DFT results

With HSE06@PBE, we obtain for SiO2 [P6_222] (-1% biaxial strain in the (0001) plane) a calculated Eg (direct) of 7.600 eV. When unstrained SiO2 (P42/mnm) is measured, the optical gap is 8.75 eV (single crystal, 290 K, optical absorption threshold). With HSEsol, we obtain for ordered Si0.5Ge0.5 [Pmma] a calculated Eg (direct) of 1.117 eV. With r2SCAN+D3(BJ), we obtain for ordered In0.5Al1.5O3 [R-3] (on the lattice of GaAl3O6) a calculated Eg (direct) of 5.693 eV. Calculations on SnGeSi2O8 [C2] with HSE06@PBE yield a calculated Eg (direct) of 5.160 eV. Calculations on AlGa4InAs6 [R3] with HSE06@PBE yield a calculated Eg (direct) of 1.066 eV. Calculations on a 2D sheet of GeSb2Te4 (+1% uniaxial strain along a shortest lattice vector) with revPBE+SOC yield a calculated Eg (direct) of 0.687 eV. With PBE0@PBE, we obtain for skutterudite IrSb3 (+0.8% uniaxial strain along [111]) (remark: doubtful: the smearing may have much effect on the result) a calculated Eg (direct) of 1.077 eV. With HSE03, we obtain for LaCu2InO4 [C2/m] a calculated Eg (direct) of 2.183 eV. With PBE+D3, we obtain for 14H-SiC a calculated Eg (direct) of 2.988 eV. As measured, SiC (3C, F-43m) has a smallest direct gap of 6.0 eV (298 K). With LAK, we obtain for Cd4Si3GeN8 [P1] (on the lattice of Zn4Si3GeN8) a calculated Eg (direct) of 3.338 eV. Calculations on ordered Cd0.5Zn0.5S [P3m1] with DFT-PBEsol yield a calculated Eg (direct) of 1.314 eV. Calculations on SnTi2Sr3O9 [P4/mmm] (+1.2% uniaxial strain along [100]) with DFT-PBEsol yield a calculated Eg (direct) of 2.184 eV. With HSE06@PBE, we obtain for GeC [P6_3/mmc] a calculated Eg (direct) of 1.080 eV. Calculations on As2S3 [P-1] (-2.25% uniaxial strain along [100]) with HSE06@PBE yield a calculated Eg (direct) of 2.694 eV. Experimentally, unstrained As2S3 (phase not stated) has a smallest direct gap of 2.9 eV (single crystal, 10 K, strong direct-transition edge, optical absorption). Calculations on ordered In0.5Ga0.5N [P3m1] (on the lattice of InAlN2) with DFT-r2SCAN yield a calculated Eg (direct) of 0.801 eV. As measured, In0.5Ga0.5N (alloy, wurtzite, P63mc) has a band gap of 1.75 eV (film, 295 K, optical absorption). With WC, we obtain for ordered Si0.75Ge0.25O2 [C2] (+1.12% shear strain between [010] and [001]) a calculated Eg (direct) of 4.849 eV. Calculations on Al3P2As [Imm2] with revPBE yield a calculated Eg (direct) of 1.618 eV. Calculations on alpha-NaS [P-62m] (+2% uniaxial strain along [11-20]) with DFT-PBEsol yield a calculated Eg (direct) of 1.713 eV. Calculations on a 2D sheet of MoSSe (+2% biaxial strain in its plane) with vdW-DF-cx yield a calculated Eg (direct) of 1.455 eV. With HSEsol, we obtain for GaInAsP [Pmm2] a calculated Eg (direct) of 1.062 eV. With GW (G0W0@PBE), we obtain for RuTiTe [F-43m] (+4.5% biaxial strain in the (111) plane) a calculated Eg (direct) of 0.722 eV. Calculations on t-ZrO2 with DFT-HSE06 yield a calculated Eg (direct) of 5.863 eV. Experimentally, ZrO2 (tetragonal, P42/nmc) has a smallest direct gap of 5.87 eV (film, nanostructure, 5 nm layers in Al2O3 nanolaminate, Al2O3 absorption subtracted, optical transmission and reflection). Calculations on MoWSSe3 [P3m1] (-1% uniaxial strain along [11-20]) with PBE+D3(BJ) yield a calculated Eg (direct) of 1.074 eV. Calculations on MgLiAs [F-43m] (+1.5% uniaxial strain along [001], other dimensions held) with DFT-PBE yield a calculated Eg (direct) of 1.525 eV. With RPBE, we obtain for ordered Sn0.5Si0.5O2 [P2_1/c] (at 8 GPa) a calculated Eg (direct) of 2.570 eV. With PBEsol+D3, we obtain for Ga3BAs4 [P-43m] a calculated Eg (direct) of 1.097 eV. With HSE06@PBE, we obtain for SnCs2GeI6 [P4/m] (-1% uniaxial strain along [100]) a calculated Eg (direct) of 0.646 eV. As measured, SnCs2GeI6 (alloy, R3m) has a band gap of 1.5 eV (film, optical absorption). With PBE+D3(BJ), we obtain for ordered MoS0.25Se1.75 [Pm] (+2.4% uniaxial strain along [100], other dimensions held) a calculated Eg (direct) of 1.101 eV. With DFT-r2SCAN, we obtain for ferroelectric NbLiO3 [R3c] (+0.8% biaxial strain in the (10-10) plane) a calculated Eg (direct) of 3.834 eV. When unstrained NbLiO3 (R3c) is measured, the smallest direct gap is 4.3 eV (single crystal, 298 K, direct transition). Calculations on LiBr [F-43m] with GW (G0W0@PBE) yield a calculated Eg (direct) of 7.547 eV. Experiment gives LiBr (NaCl structure, Fm-3m) a band gap of 7.6 eV. Calculations on ordered Si0.5Ge0.5O2 [Cmmm] (+1.5% uniaxial strain along [001]) with MS2 yield a calculated Eg (direct) of 2.932 eV. With r2SCAN0, we obtain for Sn2PbBaO6 [P4/mmm] (on the lattice of BaPbTi2O6) a calculated Eg (direct) of 6.081 eV.